{"compound": "ZrPd₂Si₃", "space_group": "I4/mmm, No. 139", "method": "optPBE-vdW", "cell volume per atom [A^3/atom]": 16.6}
{"compound": "lithium tetrachlorogallate", "space_group": "I-4, No. 82", "method": "HSE06", "cell volume per atom [A^3/atom]": 29.3}
{"compound": "ferroelectric orthorhombic hafnium oxide", "system": "-0.75% uniaxial strain along [001]", "method": "PET-OMat-S+D3(BJ) (machine-learned potential)", "cell volume per atom [A^3/atom]": 11.0, "measured": "unstrained HfO2 (P21/c): volume 11.53 Å³/atom (diffraction)"}
{"compound": "C₅FeO₅", "space_group": "C2/c, No. 15", "system": "at 4.5 GPa", "method": "r2SCAN+D3(BJ)", "cell volume per atom [A^3/atom]": 12.3, "measured": "C5FeO5 (C2/c) at ambient pressure: volume 16.01 Å³/atom (diffraction)"}
{"compound": "C₁₄H₄S₁₂", "space_group": "P-1, No. 2", "system": "+3% uniaxial strain along [010]", "method": "HSE06+D3", "remark": "doubtful: the cells may differ in a second way, such as a distortion that only some of them made, so their differences needn't come from the stated change", "cell volume per atom [A^3/atom]": 16.4, "measured": "unstrained C14H4S12 (P-1): volume 15.67 Å³/atom (292 K, diffraction)"}
{"compound": "Sc₂Cu₂Sn", "space_group": "P4/mbm, No. 127", "method": "TM", "remark": "doubtful: the cell isn't fully relaxed", "cell volume per atom [A^3/atom]": 17.5}
{"compound": "Al₄MnCu", "space_group": "P4/mmm, No. 123", "method": "PBEsol", "cell volume per atom [A^3/atom]": 13.5}
{"compound": "Lu3NiGa2Zn3", "space_group": "P-62m", "method": "r2SCAN", "cell volume per atom [A^3/atom]": 18.1}
{"compound": "cadmium orthogermanate", "space_group": "I4/mmm, No. 139", "method": "r2SCAN", "cell volume per atom [A^3/atom]": 11.5, "measured": "Cd2GeO4 (Pnma): volume 13.54 Å³/atom (diffraction)"}
{"compound": "MoCoPd2", "space_group": "P4/mmm", "method": "MACE-MPA-0 (machine-learned potential)", "cell volume per atom [A^3/atom]": 14.1}
{"compound": "PbBi₂O₄", "space_group": "C2/m, No. 12", "method": "r2SCAN+rVV10", "remark": "doubtful: it relaxed to a cell whose proportions differ from the given one's by over 8%", "cell volume per atom [A^3/atom]": 17.2}
{"compound": "Pd₇In", "space_group": "I4/mmm, No. 139", "system": "at 5 GPa", "method": "GFN1-xTB (tight binding)", "cell volume per atom [A^3/atom]": 15.3}
{"compound": "Ba₂PdS", "space_group": "Fd-3m, No. 227", "method": "PBEsol", "cell volume per atom [A^3/atom]": 32.4}
{"compound": "Rb₄Te₃Se", "space_group": "Pm, No. 6", "system": "+3% biaxial strain in the (001) plane", "method": "r2SCAN", "cell volume per atom [A^3/atom]": 40.3}
{"compound": "Al₃HfRh₈", "space_group": "P3m1, No. 156", "method": "r2SCAN+rVV10+SOC", "cell volume per atom [A^3/atom]": 15.2}
{"compound": "InPbSb", "space_group": "P63mc", "system": "-1.5% biaxial strain in the (0001) plane", "method": "TM", "cell volume per atom [A^3/atom]": 29.7}